First-principles data

silver chromium disulfide in R3m, No. 160, AFM, alternating (0001) planes; PBE; total magnetic moment per atom 0.00 Bohr magnetons per atom
MnO2 in P42nm, at 12 GPa; r2SCAN; largest local spin magnetic moment μ$_{spin}$ 2.338 μB; vs lab value: MnO2 (rutile, P42/mnm) at ambient pressure: ordered moment = 2.34 μB (for Mn, neutron scattering)
AlBNP in P3m1, No. 156; r2SCAN (remark: without LO-TO splitting); highest optical phonon frequency at Γ 833 cm^-1
CoNiTi$_2$O$_6$ in R3, No. 146, +1.5% [0001] uniaxial strain, lateral dimensions fixed; rigid-ion Morse (force field); total energy per atom referenced to zero strain 1.947 meV atom⁻¹; uniaxial stress (tension positive) 3.907 GPa
Nd2HgSnO6 in P4/mmm; MACE-MPA-0 (machine-learned potential); formation energy per atom -1.83 eV per atom
Ti$_2$Ni$_2$AlSb in R3m, No. 160, biaxially strained by +0.8% in the (0001) plane; PBEsol; hole eff. mass (directional harmonic avg.) 0.875 m0; total energy per atom referenced to zero strain 1.513 meV atom⁻¹; mean biaxial stress (tension positive) 2.104 GPa
TaVS$_5$ in I4mm, No. 107; PET-MAD-S 1.6 (machine-learned potential); mean atomic volume 31.6 Å³/atom
ZrTaTi$_2$Si$_4$ in Pmmm, No. 47; vdW-DF-cx; near-Fermi-level density of states (DOS, window half-width ≈ 0.2 eV) 0.550 states/eV per atom